Simulation summary

According to GGA-PBEsol, the (100) facet of orthorhombic BiFeI in Pmn2_1, #31 (7.5-Å-thick slab) has a density of states N(E) averaged over approximately EF ± 0.2 eV of 0.722 states/eV per atom, a spin polarization P close to the Fermi level of -37.22 % and a largest on-site spin moment of 2.190 μ_B.
According to GGA-PBE, Rb2ScInF6 in Fm-3m has a crystal density of 3.658 g/cm3, a mean distance to the closest neighbouring atom of 2.347 Å, an a of 9.312 Å and an average nearest-neighbor distance around Rb (CN = 12) of 3.306 Å.
According to GGA-PBE, the (11-20) facet of trigonal Al3CuPt in P3m1, #156 (6.4-Å-thick slab) has a density of states N(E) averaged over approximately EF ± 0.2 eV of 0.344 states/eV per atom.
According to GGA-PBEsol, the (110) surface of CoNi4Al5 in P4/mmm (4.0 Å film) has a surface energy per unit area of 2.01 J m-2.
At the PBE0 level, cubic TiBaO3 in Pm-3m, #221 shows a calculated energy band gap of 3.85 eV. In experiments on it, the band gap is 3.41 eV (thermal gap from high-temperature equilibrium conductivity (above 600 C), conductivity minimum vs PO2).
At the GGA-PBEsol level, hexagonal Pt3Th in P6_3/mmc, #194 shows a mean atomic volume of 18.3 Å³/atom.
According to HSE06@PBE, a 2D form of hexagonal BN in P-6m2, #187 (3L) has an ionization energy of 6.59 eV.
At the GGA-PBEsol level, cubic GaAl3Sb4 in P-43m, #215 shows a formation enthalpy of -0.11 eV per atom.
According to LDA, trigonal AlGa5As5Sb in P3m1, #156 (remark: doubtful: it includes the strain energy of another functional's geometry) has a formation enthalpy of -0.27 eV per atom.
At the r²SCAN level, the Br_{Cl} defect in a sheet of CdCl2 (1/24 substitution) shows an a of 3.856 Å, a distance between the outermost atomic planes of 3.125 Å, a ⟨dNN⟩ (dopant site, 3-fold coordination) of 2.772 Å and a change in the in-plane area per atom of 0.319 %.
At the LDA level, CdZn5O6 in P3m1 shows a K0 of 150 GPa.
At the GGA-PBEsol level, cubic AuNa3 in Fm-3m, #225 shows a density of states N(E) averaged over approximately EF ± 0.4 eV of 0.287 states/eV per atom and an ω_max(Γ) of the simulation cell of 167.1 1/cm.
According to r2SCAN+D3(BJ), the Vac_{Sn}× defect (site 3 of 3) in orthorhombic Sn5CdO6 in Pmm2, #25 (simulation box of 24 atoms) has a mean outward NN displacement Δr around the defect of 0.187 Å and a maximum change in position of a host atom of 0.218 Å.
According to GGA-PBEsol, the (010) facet of orthorhombic PbHgLa2Si2 in Imm2, #44 (6.8-Å-thick slab) has a density of states N(E) averaged over approximately EF ± 0.2 eV of 0.658 states/eV per atom.
At the GGA-PBEsol level, rhombohedral ZnCd3Te3S in R3m, #160 shows a formation enthalpy of -0.42 eV per atom.
According to GW (G₀W₀@PBE), tetragonal GaAl2BAs4 in P-42m, #111 has a calculated energy band gap of 1.03 eV.
According to GGA-PBEsol, the (100) facet of tetragonal Pd2SrGe2 in I4/mmm, #139 (4.4-Å-thick slab) has a density of states N(E) averaged over approximately EF ± 0.2 eV of 0.696 states/eV per atom.
At the GGA-PBE level, cubic In3La in Pm-3m, #221 shows an a of 4.793 Å. In the lab, it shows a = 4.739 Å.
At the GGA-PBEsol level, the (11-20) facet of trigonal InCuSSe in P3m1, #156 (8.0-Å-thick slab) shows a mean distance to the closest neighbouring atom of 2.375 Å, a film thickness measured between the outermost atomic centers of 6.880 Å and a minimum interatomic distance of 2.335 Å.
At the GGA-PBEsol level, the (010) facet of orthorhombic AlSc4N5 in Immm, #71 (6.7-Å-thick slab) shows a calculated energy band gap of 0.35 eV.
According to LAK, the (0001) facet of rhombohedral YOF in R-3m, #166 (18.8-Å-thick slab) has an electron affinity of 1.45 eV.
At the GGA-PBE level, HfTi3O8 in P2 shows a calculated largest eigenvalue gap in the neighborhood of the Fermi level of 2.724 eV and a calculated HOMO-LUMO energy gap ΔEHL of 2.724 eV.
At the GGA-PBEsol level, monoclinic Ga3AlO6 in Cm, #8 shows a formation energy referenced to the C2/m phases of Ga2O3 and Al2O3 of -3.955 meV per atom.
According to r²SCAN, a neutral Hf-on-W antisite in HfWN2 in P-6m2 (36-atom cell, from the pure elements) has an energy of formation of -3.07 eV.